Formula & Symmetry & Case & measured & Theory & Remark & Result \\
\hline
Rb$_{3}$NbO$_{4}$ & I$\bar{4}$2m & +3% (100) biaxial strain & - & SCAN & - & calculated energy band gap 3.56 eV \\
chalcopyrite AgAlS$_{2}$ & - & under 1 GPa pressure & AgAlS2 (I-42d) at ambient pressure: volume = 20.80 Å³/atom (diffraction) & hybrid DFT (HSE06) & - & volume 21.0 A^3/atom \\
Cr2Au5Si & Pbam & - & - & hybrid DFT (HSE06) & not the ground state & density of electronic states g(E) within roughly 0.4 eV on either side of the Fermi level 0.282 states/eV per atom; spin polarisation near the Fermi level 8.31 %; highest spin magnetic moment among all atomic sites 3.874 Bohr magnetons \\
Cd$_{3}$Mg$_{2}$Cu$_{2}$As$_{4}$ & P$\bar{3}$m1 & - & - & DFT (r2SCAN) & - & E$_{form}$ -0.20 eV atom⁻¹ \\
Nb$_{2}$MoAl & P4/mmm & - & - & hybrid DFT (HSE06) & - & density of electronic states g(E) within roughly 0.4 eV on either side of the Fermi level 0.516 states/eV per atom \\
MnFe3Ni12 & P4/mmm & - & - & DFT (PBEsol) & - & lattice constant a 3.495 Å; unit-cell parameter c 13.97 Å; mass density 9.015 g/cc; mean nearest-neighbor separation 2.459 Å; shortest Ni nearest-neighbour distance 2.449 Å; maximum distance from Ni to its first-shell neighbors 2.496 Å \\
Chevrel-phase NpMo$_{6}$Se$_{8}$ & - & (0001) plane strained biaxially by +1.5%, remaining dimensions unchanged & - & DFT (PBEsol) & - & density of electronic states g(E) within roughly 0.4 eV on either side of the Fermi level 0.672 states/eV per atom; spin polarisation near the Fermi level 57.94 %; highest spin magnetic moment among all atomic sites 3.756 Bohr magnetons; strain-induced change in total energy 4.357 meV per atom; half-trace of the in-plane stress tensor (compression negative) 2.341 GPa \\
LaRuOsSi2 & I-4m2 & - & - & DFT (PBEsol) & - & bulk modulus K 143 GPa \\
MoW3S7Te & P3m1 & - & - & vdW-DF2 & - & m$_{h}$* (harmonic average over directions) 1.237 mₑ \\
MgZn$_{2}$O$_{3}$ & I$\bar{4}$m2 & +2% (110) biaxial strain & - & PET-OMat-S (machine-learned potential) & - & volume 12.5 A^3/atom \\
MnPt2PdCo2 & P4mm & - & - & DFT (PBEsol) & doubtful & spin polarisation near the Fermi level 8.40 %; MAE (positive for easy axis) 0.515 meV per atom; magnetocrystalline anisotropy energy density (positive for an easy axis) 6.367 MJ/m³ \\
Sr$_{3}$MgFe$_{2}$O$_{9}$ & P3m1 & - & - & PET-OMat-S (machine-learned potential) & - & volume 12.0 A^3/atom \\
TiNi$_{2}$Pd & P4/mmm & - & - & DFT (PBEsol) & - & density of electronic states g(E) within roughly 0.2 eV on either side of the Fermi level 0.540 states/eV per atom; average band velocity magnitude at E$_{F}$ 1.859 10⁵ m/s; G$_{VRH}$ 103.9 GPa; Young's modulus E in the Hill approximation 267.7 GPa; second-order elastic constant C$_{11}$ 316.9 GPa; second-order elastic constant C$_{12}$ 150.8 GPa \\
Pt$_{3}$Au$_{3}$NiSn & Amm2 & - & - & MS-PBEl & - & total magnetic moment per atom 0.13 Bohr magnetons per atom \\
ZrPd$_{5}$Ga & P4/mmm & - & - & DFT (PBEsol) & - & bulk modulus K 175 GPa \\
CsAlS$_{2}$ & C2/c & - & - & RS-DDH & - & calculated direct band gap 5.487 eV \\
hexagonal Gd2O3 & P-3m1 & - & Gd2O3 (Ia-3): volume = 15.80 Å³/atom (293 K, diffraction) & rigid-ion Morse (force field) & - & volume 14.9 A^3/atom \\
Ag$_{6}$AsPS$_{6}$ & R3 & - & - & HSE06@PBE & - & calculated energy band gap 1.95 eV \\
FeCo2Pb & Fm-3m & on the lattice of FeCo2Ga & - & BEEF-vdW & - & total magnetic moment per atom 1.28 Bohr magnetons per atom \\
Sn$_{5}$S$_{2}$SeTe$_{2}$ & I4mm & - & - & WC & - & calculated energy band gap 0.21 eV \\
MnFe$_{6}$Ni & Pmm2 & - & - & PET-OMat-S (machine-learned potential) & - & lowest q = 0 optical phonon frequency ν$_{opt}$ (minus sign if imaginary) 97.58 cm⁻¹ \\
PdBr$_{2}$ & Pa$\bar{3}$ & - & PdBr2 (monoclinic, P21/c): density = 5.173 g/cm³ (289 K) & DFT (PBEsol) & - & mass density 6.792 g/cc; mean nearest-neighbor separation 2.610 Å; lattice constant a 6.385 Å; mean Br-site bond distance (CN = 3) 2.610 Å \\
CdMoN$_{2}$ & P6$_{3}$mc & - & - & revTPSS & - & density of electronic states g(E) within roughly 0.2 eV on either side of the Fermi level 0.150 states/eV per atom \\
B2 AgCd & - & - & - & PET-OMat-S (machine-learned potential) & without LO-TO splitting & top zone-centre optical mode 122 cm⁻¹ \\
ScSiIO6 & P312 & - & - & DFT (PBEsol) & - & median optical transition energy 4.500 eV \\
AgMnO$_{2}$ & P$\bar{1}$ & - & - & PBEsol+SOC & - & total magnetic moment per atom 0.00 Bohr magnetons per atom \\
Mg$_{2}$Cd$_{3}$S$_{3}$Se$_{2}$ & Imm2 & -1% uniaxial deformation along [001] & - & DFT (PBEsol) & - & average electron effective mass 0.15 mₑ \\
Pd$_{2}$Co$_{3}$Ni$_{2}$ & R3m & (11$\bar{2}$0) plane strained biaxially by -3%, remaining dimensions unchanged & - & DFT (r2SCAN) & - & total magnetic moment per atom 1.09 Bohr magnetons per atom \\
C54-TiSi$_{2}$ & - & - & band gap = 0 eV (a metal, no gap) & HSE12s & - & calculated energy band gap 0.00 eV \\
Li$_{5}$PSe & P4/mmm & - & - & hybrid DFT (HSE06) & - & average electron effective mass 0.44 mₑ \\
CoPd$_{4}$Ni$_{2}$Ag & P4mm & - & - & DFT (r2SCAN) & - & total magnetic moment per atom 0.61 Bohr magnetons per atom \\
HgGeSe & Pmn2$_{1}$ & - & - & DFT-LDA & - & volume 23.7 A^3/atom \\